Task: estimate the r²SCAN result for cesium palladium fluoride (CsPd2F6) (#74).
Answer: maximum local magnetic moment 1.31 Bohr magnetons, saturation magnetization 0.00 T and energy gain of the FM state over the most stable alternative spin configuration -36 meV per magnetic atom

Q: What does r2SCAN+U give for silver nickel palladium fluoride (Ag4NiPd3F12) (#146)?
A: The maximum local magnetic moment is 1.71 Bohr magnetons, the saturation magnetization is 0.00 T and the energy gain of the FM state over the most stable alternative spin configuration is -150.7 meV per magnetic atom.

Q: What does GGA-PBE give for europium gadolinium tantalum oxide (Eu2GdTaO6) (#14)?
A: The maximum local magnetic moment is 6.69 Bohr magnetons, the saturation magnetization is 0.57 T and the energy gain of the FM state over the most stable alternative spin configuration is -18 meV per magnetic atom.

Q: What does r2SCAN+U give for MnZnSi2O6 (#15)?
A: The maximum local magnetic moment is 4.23 Bohr magnetons, the saturation magnetization is 0.00 T and the energy gain of the FM state over the most stable alternative spin configuration is -1 meV per magnetic atom.

Q: What does r2SCAN+rVV10 give for barium zinc nitride (Ba3ZnN) (#12)?
A: The maximum local magnetic moment is 0.38 Bohr magnetons, the saturation magnetization is 0.00 T, the absolute spin polarisation at the Fermi level is 0.0 % and the energy gain of the FM state over the most stable alternative spin configuration is -11 meV per magnetic atom.

Experimentally, NaNiO2 (monoclinic Jahn-Teller distorted layered structure, C2/m) has an ordered moment of 1 μB (powder, for Ni, neutron diffraction).
Task: estimate the r2SCAN+U result for sodium nickel oxide (NaNiO2) (#13).
Answer: maximum local magnetic moment 1.67 Bohr magnetons, saturation magnetization 0.00 T and energy gain of the FM state over the most stable alternative spin configuration -2 meV per magnetic atom

Q: What does r2SCAN+U give for sodium lithium chromium oxide (NaLiCrO3) (#9) (remark: the magnetic order is undecided)?
A: The maximum local magnetic moment is 1.59 Bohr magnetons, the saturation magnetization is 0.34 T and the energy gain of the FM state over the most stable alternative spin configuration is -0.2 meV per magnetic atom.

Task: estimate the r²SCAN result for intermetallic RhCu2 (#164) (remark: the magnetic order is undecided).
Answer: maximum local magnetic moment 0.29 Bohr magnetons, saturation magnetization 0.00 T, absolute spin polarisation at the Fermi level 0.0 % and energy gain of the FM state over the most stable alternative spin configuration -1 meV per magnetic atom

Q: What does r²SCAN give for cesium cobalt sulfide (CsCo5S4) (#12)?
A: The maximum local magnetic moment is 2.08 Bohr magnetons, the saturation magnetization is 0.22 T, the absolute spin polarisation at the Fermi level is 27 % and the energy gain of the FM state over the most stable alternative spin configuration is -36 meV per magnetic atom.

Task: estimate the HSEsol result for K2PdBr5 (P4/mmm).
Answer: maximum local magnetic moment 0.35 Bohr magnetons and saturation magnetization 0.00 T

Task: estimate the r²SCAN result for lithium europium beryllium fluoride (LiEuBeF5) (#143) (remark: the magnetic order is undecided).
Answer: maximum local magnetic moment 6.83 Bohr magnetons, saturation magnetization 0.94 T and energy gain of the FM state over the most stable alternative spin configuration 0.0 meV per magnetic atom

Q: What does r²SCAN give for UNS (#129)?
A: The maximum local magnetic moment is 1.02 Bohr magnetons, the saturation magnetization is 0.25 T, the absolute spin polarisation at the Fermi level is 100 % and the energy gain of the FM state over the most stable alternative spin configuration is 5 meV per magnetic atom.

Q: What does PBE+U give for lithium iron chromium oxide (Li4FeCr3O8) (#115)?
A: The maximum local magnetic moment is 3.84 Bohr magnetons, the saturation magnetization is 0.00 T and the energy gain of the FM state over the most stable alternative spin configuration is -94 meV per magnetic atom.

Task: estimate the r2SCAN+U result for Cs2V2ClF5 (Amm2).
Answer: maximum local magnetic moment 2.20 Bohr magnetons, saturation magnetization 0.00 T and energy gain of the FM state over the most stable alternative spin configuration -106 meV per magnetic atom

Q: What does r²SCAN give for intermetallic TiAuGa (#194)?
A: The maximum local magnetic moment is 0.82 Bohr magnetons, the saturation magnetization is 0.00 T, the absolute spin polarisation at the Fermi level is 0.0 % and the energy gain of the FM state over the most stable alternative spin configuration is -11 meV per magnetic atom.

Task: estimate the r²SCAN result for iron technetium oxide (FeTc3O12) (#167).
Answer: maximum local magnetic moment 3.89 Bohr magnetons, saturation magnetization 0.00 T and energy gain of the FM state over the most stable alternative spin configuration -5 meV per magnetic atom

Task: estimate the r2SCAN+U+rVV10 result for strontium manganese oxide (SrMn2O4) (#2).
Answer: maximum local magnetic moment 3.34 Bohr magnetons, saturation magnetization 0.00 T and energy gain of the FM state over the most stable alternative spin configuration -52 meV per magnetic atom

Q: What does r²SCAN give for chromium oxide (Cr5O8) (#2)?
A: The maximum local magnetic moment is 2.26 Bohr magnetons.

Task: estimate the r²SCAN result for EuO2H (#166) (remark: the magnetic order is undecided).
Answer: maximum local magnetic moment 5.93 Bohr magnetons, saturation magnetization 1.32 T and energy gain of the FM state over the most stable alternative spin configuration 0.1 meV per magnetic atom

Q: What does PBE+U give for MgFeO5As (#15)?
A: The maximum local magnetic moment is 3.87 Bohr magnetons, the saturation magnetization is 0.00 T and the energy gain of the FM state over the most stable alternative spin configuration is -104 meV per magnetic atom.

Task: estimate the r²SCAN result for zirconium nitride (Zr3N4) (#123).
Answer: maximum local magnetic moment 0.12 Bohr magnetons, saturation magnetization 0.02 T, absolute spin polarisation at the Fermi level 79 % and energy gain of the FM state over the most stable alternative spin configuration 4 meV per magnetic atom

Task: estimate the r²SCAN result for tungsten manganese boride (WMn2B) (#140).
Answer: maximum local magnetic moment 3.40 Bohr magnetons, saturation magnetization 0.00 T, absolute spin polarisation at the Fermi level 0.0 % and energy gain of the FM state over the most stable alternative spin configuration -223.7 meV per magnetic atom

Task: estimate the r2SCAN+U result for Ni2NaSbO6 (#146).
Answer: maximum local magnetic moment 1.64 Bohr magnetons, saturation magnetization 0.22 T and energy gain of the FM state over the most stable alternative spin configuration 6 meV per magnetic atom

Q: What does r2SCAN+U give for silver manganese fluoride (AgMnF3) (#12) (remark: the magnetic order is undecided)?
A: The maximum local magnetic moment is 4.19 Bohr magnetons, the saturation magnetization is 0.00 T and the energy gain of the FM state over the most stable alternative spin configuration is -0.4 meV per magnetic atom.